| Formula | Space group | System | Functional | Work function [eV] | measured |
|---|---|---|---|---|---|
| hexagonal Ba1 In3 Ir2 | P6/mmm | (11-21) surface plane | r2SCAN+rVV10 | 3.28 | - |
| tetragonal In7 Nd1 Pt2 | I4/mmm | (105) surface plane | r2SCAN+rVV10 | 4.08 | - |
| Sc2CoZn | P4/mmm | (102) surface | r2SCAN | 3.73 | - |
| hexagonal Ge1 Hf1 Os1 | P-62m | (10-11) surface plane | r2SCAN | 3.97 | - |
| D011 NiAl3 | - | (110) surface plane, spin polarisation off | r2SCAN | 4.25 | - |
| hexagonal Ni1 P2 Th2 | P63/mmc | (10-12) surface plane, spin polarisation off | r2SCAN | 2.88 | - |
| hexagonal FeSn | - | (30-31) surface plane | r2SCAN | 4.29 | FeSn (hexagonal kagome (alternating Fe3Sn and Sn2 layers), P6/mmm): work function = 4.1 eV (film, (0001) face, secondary electron cut-off photoemission) |
| tetragonal Al3 Mn1 | P42/mnm | (100) surface plane | r2SCAN | 3.77 | - |
| tetragonal Cu1 Ni3 | I4/mmm | (112) surface plane | r2SCAN | 4.89 | - |
| orthorhombic Hf3 O1 Zn1 | Cmcm | (130) surface plane | r2SCAN | 3.94 | - |
| cubic BaVO3 | - | (211) surface plane | r2SCAN | 3.38 | - |
| orthorhombic Mn1 Pd2 | Pnma | (013) surface plane | r2SCAN | 4.63 | - |
| monoclinic As1 Co1 Hf2 | P21/m | (10-1) surface plane | r2SCAN | 3.26 | - |
| pyrite-type PdN2 | - | (100) surface plane | r2SCAN | 4.33 | - |
| tetragonal Al2 La1 Pd2 | P4/nmm | (201) surface plane | r2SCAN | 3.57 | - |
| orthorhombic Ni1 Ta1 V1 | Amm2 | (010) surface plane, spin polarisation off | r2SCAN | 4.22 | - |
| orthorhombic Ho4 Ni1 Rh3 | Pmmm | (111) surface plane, spin polarisation off | r2SCAN | 3.28 | - |
| tetragonal Hf2 Zn1 | I4/mmm | (110) surface plane | r2SCAN | 4.27 | - |
| orthorhombic Bi1 La1 Sn1 | Cmcm | (131) surface plane | r2SCAN | 3.72 | - |
| hexagonal Hf1 Mn6 Sn6 | P6/mmm | (0001) surface plane | r2SCAN | 4.60 | - |
| half-Heusler TiNiSb | - | (100) surface plane | r2SCAN | 4.01 | - |
| beta′-Mg9Si5 | - | (20-23) surface plane | r2SCAN | 4.02 | - |
| cubic Al1 Sb1 Ta6 | Pm-3 | (221) surface plane | r2SCAN | 3.93 | - |
| Ti2PdCu2 | Immm | (105) surface | r2SCAN | 4.06 | - |
| Ni3Si | P63/mmc | (0001) surface, no spin | r2SCAN | 5.07 | - |
| trigonal Al2 Nb1 Ti3 | P-3m1 | (0001) surface plane | PBEsol | 3.55 | - |
| tetragonal Al2 Fe3 Ga1 | P4/mmm | (102) surface plane | r2SCAN | 4.38 | - |
| TaIr2Zn | I4/mmm | (114) surface | r2SCAN | 4.31 | - |
| monoclinic Au1 Ca2 Si2 | C2/m | (31-2) surface plane | r2SCAN | 3.43 | - |
| Cr2(PO4)(P2O7) | Cc | (100) surface | r2SCAN | 6.93 | - |
| RbZnSn3 | Cmcm | (110) surface | r2SCAN | 3.39 | - |
| hexagonal Ge3 La1 V1 | P63/mmc | (11-20) surface plane | r2SCAN | 4.31 | - |